Ag2AlSc [Fm-3m] by DFT (LDA) → volume 17 A^3/atom; vs measured: volume = 17.68 Å³/atom (diffraction)
half-Heusler NiSbSc by DFT (PBEsol) → volume 18 A^3/atom
fluorite-type strontium chloride, +3% isotropic strain within the (001) plane by DFT (PBEsol) → volume 29 A^3/atom; vs measured: unstrained SrCl2 (Fm-3m): volume = 28.23 Å³/atom (diffraction)
rhodium metal (Rh) [Fm-3m], P = 10 GPa by DFT (r2SCAN) → volume 13 A^3/atom; vs measured: Rh (Fm-3m) at ambient pressure: volume = 13.75 Å³/atom (diffraction)
HfTa2C3 [P-3m1] by DFT (r2SCAN) → volume 12 A^3/atom
cubic zinc sulphide, P = 7.5 GPa by rSCAN → volume 18 A^3/atom; vs measured: ZnS (F-43m) at ambient pressure: volume = 20.51 Å³/atom (diffraction)
rock-salt hafnium carbide, P = 4 GPa by PET-MAD-S 1.6 (machine-learned potential) → volume 12 A^3/atom
LaNi2Si2 [I4/mmm] by DFT (PBEsol) → volume 16 A^3/atom
alpha-quartz silica [P3_121], +3% isotropic strain within the (0001) plane by PBE+D3 → volume 13 A^3/atom; vs measured: unstrained SiO2 (P3121): volume = 12.62 Å³/atom (diffraction)
AgLi [I4_1/amd] by DFT (LDA) → volume 15 A^3/atom; vs measured: AgLi (Pm-3m): volume = 15.90 Å³/atom (diffraction)
MgO2Zn [P-6m2], -1% isotropic strain within the (0001) plane by DFT (PBEsol) → volume 11 A^3/atom
AgO2Sc [P6_3/mmc] by DFT (PBEsol) → volume 14 A^3/atom